DFT results

HfSeTe, two-dimensional structure, two layers, parallel, Te over Hf by GGA-PBE (remark: doubtful) => electron work function 4.85 eV
CdSe (space group Fm-3m) by GGA-PBE => density ρ 6.712 g/cm^3, mean nearest-neighbour distance 2.871 Å, unit-cell edge length a 5.743 Å, average distance d_avg from Se to the 6 nearest atoms 2.871 Å; vs expt.: CdSe (P63mc): density 5.74 g/cm³ (300 K)
tin(IV) sulfide, two-dimensional structure by LDA => EA 5.51 eV
TiMo2RuCN (space group Imm2), 1 + 1 superlattice by PET-OMAD-S (machine-learned potential) => bulk elastic modulus 232 GPa
wurtzite GaAs (space group P63mc) by GFN1-xTB (tight binding) => volume 24.1 Å^3/atom; vs expt.: GaAs (F-43m): volume 22.59 Å³/atom (diffraction)
ZrNbTi2Ge4 (space group P2/m), 2 + 2 superlattice by GGA-PBEsol => volume 16.7 Å^3/atom
niobium disulphide, two-dimensional structure, two layers, parallel, S over S by rev-vdW-DF2 => electron work function 6.29 eV
WSeS (space group P-6m2), 4 + 4 superlattice by optB88-vdW => orientationally averaged effective hole mass (harmonic average) 0.880 m0